{"formula": "Y2Mn3CoGe4", "sg": "P-4m2", "xc": "PBEsol+DMFT", "maximum PM-phase persistent d-shell moment [μ_B]": 3.192, "largest instantaneous d-shell magnetic moment [μ_B]": 3.430}
{"formula": "orthorhombic TaCr5", "sg": "Cmmm", "xc": "DFT (r2SCAN)", "density ρ [g/cm³]": 9.832, "average nearest-neighbor distance ⟨d_NN⟩ [angstrom]": 2.438, "lattice constant a [angstrom]": 4.158, "cell parameter along the b axis [angstrom]": 12.26, "cell length c [angstrom]": 2.921, "mean Ta-site bond distance (CN = 8) [angstrom]": 2.574}
{"formula": "wurtzite CdS", "sg": "P63mc", "case": "+2% (10-10) biaxial strain", "xc": "DFT (PBEsol)", "frequency of the lowest Γ-point optical mode (negative values denote imaginary frequencies) [cm⁻¹]": 43.40}
{"formula": "monoclinic C4H8N2O4", "sg": "C2/m", "case": "under 8 GPa", "xc": "MACE-MPA-0+D3(BJ) (machine-learned potential)", "volume per atom [A^3/atom]": 8, "experiment": "C4H8N2O4 (C2/m) at ambient pressure: volume 9.35 Å³/atom (diffraction)"}
{"formula": "delafossite LaCuO2", "xc": "r2SCAN0", "calculated bandgap energy [eV]": 4.8}
{"formula": "orthorhombic GeSc2S4", "sg": "Cmme", "xc": "PET-OMAD-S (machine-learned potential)", "remark": "doubtful: the cell's symmetry or starting geometry may have kept it from a lower structure", "configurational energy (I-4m2 ordering taken as zero) [meV atom⁻¹]": 1.900}
{"formula": "cubic Na2O", "sg": "Fd-3m", "case": "(111) plane strained biaxially by +2%, remaining dimensions unchanged", "xc": "r2SCAN0", "calculated lowest direct band-gap energy E_dir [eV]": 3.192, "total energy per atom referenced to zero strain [meV atom⁻¹]": 4.079, "mean in-plane stress (negative in compression) [GPa]": 0.751}
{"formula": "monoclinic CdAsI", "sg": "P21/m", "case": "in the CdSbI lattice", "xc": "rMGGAC", "density of states N(E) averaged over approximately E_F ± 0.2 eV [states/eV per atom]": 0.118}
{"formula": "WO3", "sg": "Pbcn", "case": "at 8 GPa", "xc": "DFT (r2SCAN)", "remark": "doubtful: the result may have an error that comes from the set-up or the analysis", "average electron effective mass [m_e]": 0.45, "experiment": "WO3 (P21/c) at ambient pressure: electron mass 0.9 m_e (298 K, approximate value)"}
{"formula": "NbNi2Al5", "sg": "I4/mmm", "xc": "MACE-MPA-0 (machine-learned potential)", "B_0 [GPa]": 150}
{"formula": "tetragonal BaLa2O2", "sg": "I4/mmm", "case": "+1% (110) biaxial strain", "xc": "AM05", "remark": "doubtful: it relaxed to a cell whose proportions differ from the given one's by over 8%", "density of states N(E) averaged over approximately E_F ± 0.2 eV [states/eV per atom]": 1.135, "total energy per atom referenced to zero strain [meV atom⁻¹]": 0.651, "mean in-plane stress (negative in compression) [GPa]": 0.554}
{"formula": "monoclinic TiVPtS6", "sg": "Cm", "xc": "BEEF-vdW", "largest local magnetic moment (spin contribution) [μ_B]": 1.042}
{"formula": "monoclinic Na4Y2ScInS8", "sg": "C2/m", "case": "+3% (100) biaxial strain", "xc": "DFT (PBEsol)", "volume per atom [A^3/atom]": 22}
{"formula": "T′-La4Ni3O8", "case": "under 6 GPa", "xc": "DFT (PBEsol)", "volume per atom [A^3/atom]": 13, "experiment": "La4Ni3O8 (I4/mmm) at ambient pressure: volume 13.72 Å³/atom (diffraction)"}
{"formula": "cubic CO2", "sg": "Fm-3m", "xc": "rVV10", "ΔE_f [eV per atom]": 2.1}
{"formula": "monoclinic CdHgZn6Te8", "sg": "Cm", "xc": "PET-OMAD-S (machine-learned potential)", "ΔE_f [eV per atom]": -0.4}
{"formula": "trigonal Sc2C", "sg": "P-3m1", "xc": "MS2", "density of states N(E) averaged over approximately E_F ± 0.2 eV [states/eV per atom]": 0.752, "mean magnitude of the group velocity on the Fermi surface [10⁵ m/s]": 2.217}
{"formula": "Sn2BiScSe2S3", "sg": "Cm", "case": "+3.6% biaxial strain in the (001) plane", "xc": "PET-OMat-S (machine-learned potential)", "total energy per atom referenced to zero strain [meV atom⁻¹]": 17.72, "mean in-plane stress (negative in compression) [GPa]": 2.666}
{"formula": "monoclinic SnGeSi4C4", "sg": "Cm", "case": "under 12 GPa", "xc": "OFR2", "density of states N(E) averaged over approximately E_F ± 0.2 eV [states/eV per atom]": 0.082}
{"formula": "monoclinic SbGaCl6", "sg": "C2", "xc": "DFT (PBEsol)", "calculated bandgap energy [eV]": 2.8}
{"formula": "K3In2Br5", "sg": "I4/mmm", "xc": "DFT (PBEsol)", "calculated lowest direct band-gap energy E_dir [eV]": 1.558}
{"formula": "tetragonal Fe4Pt5Ni", "sg": "P4/mmm", "case": "under 1.5 GPa", "xc": "DFT (r2SCAN)", "density of states N(E) averaged over approximately E_F ± 0.2 eV [states/eV per atom]": 0.768, "spin polarization P close to the Fermi level [%]": -62.06, "largest local magnetic moment (spin contribution) [μ_B]": 3.248}
{"formula": "TiIr7", "sg": "Fm-3m", "xc": "PET-OMat-S (machine-learned potential)", "longitudinal acoustic velocity (polycrystalline average) [km s⁻¹]": 5.364, "transverse wave speed c_T in a polycrystalline solid [km s⁻¹]": 3.136, "Debye temperature (elastic) [K]": 424.2}
{"formula": "Hf4MoN3", "sg": "P63/mmc", "xc": "DFT (PBEsol)", "density of states N(E) averaged over approximately E_F ± 0.4 eV [states/eV per atom]": 0.586}